DFT results

Calculations on MoSiGe in P3₂12 with r²SCAN yield a length of lattice vector a of 4.695 angstrom, a c-axis lattice parameter of 6.679 angstrom, a mass density of 7.684 g/cm³, an average nearest-neighbor distance of 2.602 angstrom, a shortest Ge–neighbor distance in the first coordination shell of 2.601 angstrom and a maximum distance from Ge to its first-shell neighbors of 2.748 angstrom.
With r²SCAN, we obtain for Ba2MgAs2 in Cmc21 a length of lattice vector a of 4.595 angstrom, a unit-cell parameter b of 17.38 angstrom, a c-axis lattice parameter of 8.188 angstrom, a mass density of 4.558 g/cm³ and an average nearest-neighbor distance of 2.932 angstrom.
Calculations on the magnesium zinc vanadium oxide MgZnV₂O₆ in Amm2 (FM configuration) with GGA-PBEsol yield a length of lattice vector a of 5.204 angstrom, a unit-cell parameter b of 5.254 angstrom, a c-axis lattice parameter of 10.15 angstrom, a mass density of 3.440 g/cm³ and an average nearest-neighbor distance of 1.819 angstrom.
Calculations on the zirconium nickel platinum germanide Zr₄NiPt₃Ge₄ in Pm (under uniaxial strain of +1.5% in the [010] direction) with r²SCAN yield a length of lattice vector a of 6.632 angstrom, a unit-cell parameter b of 4.016 angstrom, a c-axis lattice parameter of 7.591 angstrom, a mass density of 10.67 g/cm³, an average nearest-neighbor distance of 2.592 angstrom and a shortest Pt–neighbor distance in the first coordination shell of 2.519 angstrom.
When C6Cl4O2 (P21/c) is measured, a = 8.575, b = 5.69, c = 8.7 Å (single crystal, 100 K, single-crystal X-ray diffraction, on the paper's own axes). With HSE06+D3, we obtain for p-chloranil (C₆Cl₄O₂) ((001) in-plane biaxial strain of -1.5%) a length of lattice vector a of 8.566 angstrom, a unit-cell parameter b of 5.751 angstrom, a c-axis lattice parameter of 8.829 angstrom, a mass density of 1.946 g/cm³, an average nearest-neighbor distance of 1.413 angstrom and a shortest O–neighbor distance in the first coordination shell of 1.212 angstrom.
Calculations on Ag₂In₃Bi intermetallic in Fmm2 with GGA-PBEsol yield a length of lattice vector a of 5.650 angstrom, a unit-cell parameter b of 9.910 angstrom, a c-axis lattice parameter of 9.835 angstrom, a mass density of 9.278 g/cm³ and an average nearest-neighbor distance of 2.925 angstrom.
In the lab, PtCu3 (Pm-3m) shows a = 3.682 Å (ordered Cu3Au type). With r²SCAN, we obtain for Cu3Au-type PtCu₃ a length of lattice vector a of 3.685 angstrom, a mass density of 12.80 g/cm³, an average nearest-neighbor distance of 2.605 angstrom, a shortest Cu–neighbor distance in the first coordination shell of 2.605 angstrom and a maximum distance from Cu to its first-shell neighbors of 2.605 angstrom.
Calculations on the strontium magnesium niobium oxide Sr₂MgNbO₆ in C2/m ((001) in-plane biaxial strain of +1.5%) with r²SCAN yield a length of lattice vector a of 9.940 angstrom, a unit-cell parameter b of 5.735 angstrom, a c-axis lattice parameter of 5.652 angstrom, a mass density of 4.948 g/cm³, an average nearest-neighbor distance of 2.124 angstrom and a shortest Nb–neighbor distance in the first coordination shell of 1.981 angstrom.
With r²SCAN, we obtain for Ta4CrW3N4 in I4mm (+3% biaxial strain in the (001) plane) a length of lattice vector a of 4.458 angstrom, a c-axis lattice parameter of 15.18 angstrom, a mass density of 15.23 g/cm³, an average nearest-neighbor distance of 2.160 angstrom, a shortest Cr–neighbor distance in the first coordination shell of 2.062 angstrom and a maximum distance from Cr to its first-shell neighbors of 2.062 angstrom.
Calculations on PtAgCuAl intermetallic in Pmmm with r²SCAN yield a length of lattice vector a of 3.592 angstrom, a unit-cell parameter b of 3.868 angstrom, a c-axis lattice parameter of 4.147 angstrom, a mass density of 11.34 g/cm³ and an average nearest-neighbor distance of 2.639 angstrom.
With HSE, we obtain for the barium aluminum oxide BaAl₄O₇ in C2/c (under uniaxial strain of +2.4% in the [001] direction) a length of lattice vector a of 13.18 angstrom, a unit-cell parameter b of 9.195 angstrom, a c-axis lattice parameter of 5.752 angstrom, a mass density of 3.532 g/cm³, an average nearest-neighbor distance of 1.825 angstrom and a shortest Al–neighbor distance in the first coordination shell of 1.722 angstrom.
Measurements on unstrained N2 (solid) find a density of 1.03 g/cm³. Calculations on nitrogen in P1̄ (under uniaxial strain of +0.75% in the [010] direction) with rev-vdW-DF2 yield a length of lattice vector a of 3.928 angstrom, a unit-cell parameter b of 3.977 angstrom, a c-axis lattice parameter of 5.235 angstrom, a mass density of 1.138 g/cm³, an average nearest-neighbor distance of 1.111 angstrom and a shortest N–neighbor distance in the first coordination shell of 1.111 angstrom.
Calculations on the cadmium mercury sulfide Cd₃HgS₄ in Amm2 ((010) in-plane biaxial strain of -0.75%) with HSE yield a length of lattice vector a of 4.165 angstrom, a unit-cell parameter b of 10.21 angstrom, a c-axis lattice parameter of 10.10 angstrom, a mass density of 5.154 g/cm³, an average nearest-neighbor distance of 2.514 angstrom and a shortest Hg–neighbor distance in the first coordination shell of 2.510 angstrom.
Calculations on Cu2InSn in Cmmm with r²SCAN yield a length of lattice vector a of 5.970 angstrom, a unit-cell parameter b of 7.842 angstrom, a c-axis lattice parameter of 3.019 angstrom, a mass density of 8.473 g/cm³ and an average nearest-neighbor distance of 2.890 angstrom.
With r²SCAN, we obtain for PtZn₈ intermetallic in I4/mmm ((001) in-plane biaxial strain of +1%) a length of lattice vector a of 8.245 angstrom, a c-axis lattice parameter of 3.734 angstrom, a mass density of 9.395 g/cm³, an average nearest-neighbor distance of 2.693 angstrom, a shortest Zn–neighbor distance in the first coordination shell of 2.692 angstrom and a maximum distance from Zn to its first-shell neighbors of 2.751 angstrom.
With rev-vdW-DF2, we obtain for the titanium rhenium sulfide TiReS₄ in P3̄m1 a length of lattice vector a of 3.293 angstrom, a c-axis lattice parameter of 23.57 angstrom, a mass density of 5.435 g/cm³ and an average nearest-neighbor distance of 2.412 angstrom.
With r²SCAN, we obtain for TiAlO3 in Pnma a length of lattice vector a of 5.194 angstrom, a unit-cell parameter b of 7.101 angstrom, a c-axis lattice parameter of 4.854 angstrom, a mass density of 4.558 g/cm³, an average nearest-neighbor distance of 1.913 angstrom and a shortest Ti–neighbor distance in the first coordination shell of 2.041 angstrom.
When C12H4I4O2S4 (P-1) is measured, a = 7.1, b = 7.729, c = 9.751 Å (single crystal, 300 K, synchrotron single-crystal X-ray diffraction, on the paper's own axes). With r²SCAN+D3(BJ), we obtain for C₁₂H₄I₄O₂S₄ in P1̄ a length of lattice vector a of 6.899 angstrom, a unit-cell parameter b of 7.519 angstrom, a c-axis lattice parameter of 9.765 angstrom, a mass density of 3.091 g/cm³, an average nearest-neighbor distance of 1.426 angstrom and a shortest H–neighbor distance in the first coordination shell of 1.080 angstrom.
Calculations on the lanthanum aluminum titanium oxide LaAlTiO₅ in C2/c ((001) in-plane biaxial strain of +3%) with HSE yield a length of lattice vector a of 7.052 angstrom, a unit-cell parameter b of 9.209 angstrom, a c-axis lattice parameter of 7.092 angstrom, a mass density of 4.682 g/cm³, an average nearest-neighbor distance of 1.885 angstrom and a shortest La–neighbor distance in the first coordination shell of 2.333 angstrom.
Calculations on LaCe2Sn3Bi6 in C2/m (+3% uniaxial strain along [010]) with r²SCAN yield a length of lattice vector a of 11.59 angstrom, a unit-cell parameter b of 7.308 angstrom, a c-axis lattice parameter of 8.383 angstrom, a mass density of 9.523 g/cm³, an average nearest-neighbor distance of 3.366 angstrom and a shortest La–neighbor distance in the first coordination shell of 3.425 angstrom.
Experimentally, La3Ni2O6 (I4/mmm) at ambient pressure has a = 3.969, c = 19.315 Å (298 K, diffraction). With r²SCAN, we obtain for La3Ni2O6 in I4/mmm (at 8 GPa) a length of lattice vector a of 3.880 angstrom, a c-axis lattice parameter of 19.08 angstrom, a mass density of 7.285 g/cm³, an average nearest-neighbor distance of 2.132 angstrom, a shortest Ni–neighbor distance in the first coordination shell of 1.940 angstrom and a maximum distance from Ni to its first-shell neighbors of 1.940 angstrom.
As measured, unstrained Rb2SiH6 (Fm-3m) has a = 8.157 Å (powder X-ray diffraction). With HSE, we obtain for Rb₂SiH₆ in Fm3̄m ((111) in-plane biaxial strain of -1%) a length of lattice vector a of 8.113 angstrom, a mass density of 2.551 g/cm³, an average nearest-neighbor distance of 1.889 angstrom, a shortest Rb–neighbor distance in the first coordination shell of 2.885 angstrom, a maximum distance from Rb to its first-shell neighbors of 2.922 angstrom and a strain perpendicular to the (111) plane of 0.709 %.
Calculations on Al₅P₄Sb in R3m (under uniaxial strain of +0.75% in the [0001] direction) with HSE yield a length of lattice vector a of 3.954 angstrom, a c-axis lattice parameter of 49.07 angstrom, a mass density of 2.853 g/cm³, an average nearest-neighbor distance of 2.400 angstrom, a shortest P–neighbor distance in the first coordination shell of 2.373 angstrom and a maximum distance from P to its first-shell neighbors of 2.408 angstrom.
Measurements on VCo2Ga (Fm-3m) find a = 5.779 Å. With GGA-PBEsol, we obtain for VCo₂Ga intermetallic in Fm3̄m a length of lattice vector a of 5.683 angstrom, a mass density of 8.633 g/cm³ and an average nearest-neighbor distance of 2.461 angstrom.